Simulation summary

| formula | space group | theory | remark | formation energy [eV/atom] | expt. |
|---|---|---|---|---|---|
| BaCrO4 | Cmcm | HSE06 | - | -2.25 | BaCrO4 (Pnma): formation enthalpy -1428 kJ/mol (298 K) |
| Cd₃Se₂Te | Fdd2 | r2SCAN | - | -0.69 | - |
| ZrRu₂Si₂ | I4/mmm | HSE06 | - | -0.97 | - |
| V₄Pt₅Au | P4/mmm | PBEsol | - | -0.50 | - |
| CeSb | Fm3̄m | PBEsol | - | -0.97 | formation enthalpy -253 kJ/mol (powder, 300 K, calorimetry) |
| In₄GaAsSb₄ | Imm2 | r2SCAN+D4 | - | -0.23 | - |
| Ca2Pd4AgSb3 | P-4m2 | PBEsol | - | -0.67 | - |
| TiTcPtAl | F4̄3m | r2SCAN+rVV10+SOC | - | -0.94 | - |
| SrIrO3 | P63mc | r2SCAN | - | -1.76 | - |
| half-Heusler TiNiSb | - | PBEsol | - | -0.54 | - |
| L12 PdCu3 | Pm-3m | MACE-MPA-0 (machine-learned potential) | - | -0.11 | - |
| Cu₄MnSe₄ | I4̄2m | optPBE-vdW | doubtful: it includes the strain energy of another functional's geometry | -0.22 | - |
| Ba₃SrSe₃Te | Immm | PET-OMAD-S (machine-learned potential) | - | -1.94 | - |
| ZnCdW₂Se₈ | P2 | HSE06 | doubtful: it includes the strain energy of another functional's geometry | -0.16 | - |
| Ba₄PtP | C2/c | r2SCAN | - | -0.81 | - |
| SrIrBN | P4/nmm | rMS-RPBEl | doubtful: it includes the strain energy of another functional's geometry | -0.65 | - |